Computed values

rock-salt ScSe in Fm-3m, -3% biaxial strain in the (111) plane; PBEsol; electronic density of states near the Fermi level (within about 0.2 eV): 0.556 states/eV per atom; mean Fermi speed: 6.671 10⁵ m/s; E_strain: 11.88 meV/atom; average in-plane normal stress (+ tensile, − compressive): -3.171 GPa
cubic IrGe in No. 216; SCAN; electronic density of states near the Fermi level (within about 0.2 eV): 0.411 states/eV per atom; mean Fermi speed: 7.915 10⁵ m/s
tetragonal IrCuZnGa in No. 119, biaxially strained by +1.2% in the (001) plane; PBEsol; electronic density of states near the Fermi level (within about 0.2 eV): 0.319 states/eV per atom; mean Fermi speed: 7.204 10⁵ m/s; E_strain: 1.450 meV/atom; average in-plane normal stress (+ tensile, − compressive): 1.631 GPa
monoclinic FePSe4 in No. 12; r²SCAN-L; electronic density of states near the Fermi level (within about 0.2 eV): 0.160 states/eV per atom; spin polarization ratio near the Fermi energy: -72.66 %; maximum site-projected spin moment: 1.084 Bohr magnetons
tetragonal Hf2MnIr2NiAl2 in No. 115; BLYP; electronic density of states near the Fermi level (within about 0.2 eV): 0.500 states/eV per atom
A15 V3Au, +2% axial strain in the [110] direction; LDA; electronic density of states near the Fermi level (within about 0.2 eV): 1.794 states/eV per atom
trigonal WV2Se4Te2 in No. 156, FM ordering; MVS; electronic density of states near the Fermi level (within about 0.2 eV): 0.261 states/eV per atom; spin polarization ratio near the Fermi energy: -30.09 %; maximum site-projected spin moment: 1.087 Bohr magnetons
tetragonal SnTe3 in No. 129, keeping the PbTe3 lattice; PBEsol (remark: doubtful); electronic density of states near the Fermi level (within about 0.2 eV): 0.495 states/eV per atom
monoclinic HfMnAu6 in No. 12, +2.4% axial strain in the [010] direction; r2SCAN; electronic density of states near the Fermi level (within about 0.2 eV): 0.352 states/eV per atom; spin polarization ratio near the Fermi energy: -8.66 %; maximum site-projected spin moment: 4.440 Bohr magnetons; E_strain: 1.849 meV/atom; stress along the uniaxial loading direction (positive for tension): 1.464 GPa
monoclinic NaLiRu2Se6 in No. 5; r2SCAN; electronic density of states near the Fermi level (within about 0.2 eV): 0.220 states/eV per atom
cubic Re3Ir in No. 221, biaxially strained by -2% in the (001) plane; HSE06; electronic density of states near the Fermi level (within about 0.2 eV): 0.485 states/eV per atom; mean Fermi speed: 7.970 10⁵ m/s; E_strain: 19.48 meV/atom; average in-plane normal stress (+ tensile, − compressive): -11.94 GPa
orthorhombic Sc2GaSb in No. 63; PBEsol; electronic density of states near the Fermi level (within about 0.2 eV): 0.520 states/eV per atom; Hill-averaged shear modulus G_H: 39.50 GPa; E_Hill: 100.3 GPa; ν (Hill average): 0.270; longitudinal wave velocity of the polycrystalline aggregate: 4.853 km/s; isotropic aggregate V_S: 2.726 km/s
tetragonal MgCuZn2O4 in No. 121; r2SCAN; electronic density of states near the Fermi level (within about 0.2 eV): 0.606 states/eV per atom; spin polarization ratio near the Fermi energy: -99.91 %; maximum site-projected spin moment: 0.602 Bohr magnetons
tetragonal FeAgO4 in No. 82, biaxially strained by +1.6% in the (100) plane; PBEsol; electronic density of states near the Fermi level (within about 0.2 eV): 0.567 states/eV per atom; spin polarization ratio near the Fermi energy: 81.58 %; maximum site-projected spin moment: 0.711 Bohr magnetons; E_strain: 1.236 meV/atom; average in-plane normal stress (+ tensile, − compressive): 0.790 GPa
rhombohedral ZrNbO4 in No. 166, +2% axial strain in the [0001] direction; r2SCAN; electronic density of states near the Fermi level (within about 0.2 eV): 1.054 states/eV per atom; E_strain: 1.439 meV/atom; stress along the uniaxial loading direction (positive for tension): 2.593 GPa
orthorhombic Ta2SnSe4 in No. 44, biaxially strained by +1.2% in the (100) plane; PBEsol; electronic density of states near the Fermi level (within about 0.2 eV): 0.362 states/eV per atom; E_strain: 2.240 meV/atom; average in-plane normal stress (+ tensile, − compressive): 1.304 GPa
FeNi3 in I4/mmm; LDA; electronic density of states near the Fermi level (within about 0.2 eV): 1.003 states/eV per atom; mean Fermi speed: 2.375 10⁵ m/s; spin polarization ratio near the Fermi energy: -62.64 %; maximum site-projected spin moment: 2.649 Bohr magnetons; MAE per atom (> 0 for easy axis): -0.053 meV/atom; magnetocrystalline anisotropy energy density (positive for an easy axis): -0.831 MJ/m³ [lab value: FeNi3 (Pm-3m): ordered moment = 3 μB (for Fe, ordered alloy, approximate value, neutron scattering); FeNi3 (Pm-3m): magnetic anisotropy constant = -0.0025 MJ/m³ (slowly cooled, ordered)]
cubic Ti6AlSnC2 in No. 225; r²SCAN+rVV10; electronic density of states near the Fermi level (within about 0.2 eV): 0.690 states/eV per atom
orthorhombic VFe2Pd6 in No. 69; PBEsol (remark: doubtful); electronic density of states near the Fermi level (within about 0.2 eV): 0.794 states/eV per atom; spin polarization ratio near the Fermi energy: -47.19 %; Hill-averaged shear modulus G_H: 81.65 GPa; E_Hill: 215.0 GPa; maximum site-projected spin moment: 2.904 Bohr magnetons; ν (Hill average): 0.317
LiMgPdSn-type MnFeCoGa, biaxially strained by +1.5% in the (001) plane; LDA; electronic density of states near the Fermi level (within about 0.2 eV): 0.988 states/eV per atom; mean Fermi speed: 1.120 10⁵ m/s; spin polarization ratio near the Fermi energy: 87.23 %; maximum site-projected spin moment: 2.500 Bohr magnetons
tetragonal TiRu3 in No. 139, keeping the TiAl3 lattice; PBEsol; electronic density of states near the Fermi level (within about 0.2 eV): 1.355 states/eV per atom; mean Fermi speed: 2.942 10⁵ m/s; Hill-averaged shear modulus G_H: 65.47 GPa; E_Hill: 171.6 GPa; elastic modulus C11: 227.9 GPa; elastic modulus C12: 178.9 GPa
orthorhombic In5As2Sb3 in No. 71; PBEsol; electronic density of states near the Fermi level (within about 0.2 eV): 0.602 states/eV per atom
WV4 in I4/m; r2SCAN; electronic density of states near the Fermi level (within about 0.2 eV): 1.330 states/eV per atom
PtNi3Ge4 in Pm, +3% uniaxial strain along [010]; r2SCAN; electronic density of states near the Fermi level (within about 0.2 eV): 0.322 states/eV per atom; E_strain: 4.800 meV/atom; stress along the uniaxial loading direction (positive for tension): 3.501 GPa
cubic Ru5Ni3 in No. 229; PBEsol; electronic density of states near the Fermi level (within about 0.2 eV): 1.320 states/eV per atom; spin polarization ratio near the Fermi energy: 20.60 %; maximum site-projected spin moment: 0.446 Bohr magnetons
LiUFe4Sb4 in Cmmm; PBEsol; electronic density of states near the Fermi level (within about 0.2 eV): 1.015 states/eV per atom; spin polarization ratio near the Fermi energy: 48.38 %; maximum site-projected spin moment: 2.271 Bohr magnetons
cubic Hf2Rh6C in No. 225; r2SCAN; electronic density of states near the Fermi level (within about 0.2 eV): 0.651 states/eV per atom; Hill-averaged shear modulus G_H: 111.0 GPa; E_Hill: 290.3 GPa; elastic modulus C11: 371.1 GPa; elastic modulus C12: 191.3 GPa; elastic modulus C44: 127.9 GPa
Zr5Te4 in I4/m; WC; electronic density of states near the Fermi level (within about 0.2 eV): 0.631 states/eV per atom
Ca2MgAuN in P4/mmm; SOGGA; electronic density of states near the Fermi level (within about 0.2 eV): 0.527 states/eV per atom; Hill-averaged shear modulus G_H: 37.32 GPa; E_Hill: 94.51 GPa; elastic modulus C11: 128.9 GPa; elastic modulus C12: 25.68 GPa; elastic modulus C13: 41.36 GPa
hexagonal MoPd5 in No. 189; optB88-vdW; electronic density of states near the Fermi level (within about 0.2 eV): 0.998 states/eV per atom
LaFeO3 in Pm-3m, on the lattice of LaAlO3; revTPSS; electronic density of states near the Fermi level (within about 0.2 eV): 0.512 states/eV per atom; spin polarization ratio near the Fermi energy: -67.56 %; maximum site-projected spin moment: 2.299 Bohr magnetons [lab value: unstrained LaFeO3 (Pnma): ordered moment = 4.65 μB (for Fe, 43 K, neutron powder diffraction)]
orthorhombic HfRuNiSi2 in No. 66; SCAN; electronic density of states near the Fermi level (within about 0.2 eV): 0.392 states/eV per atom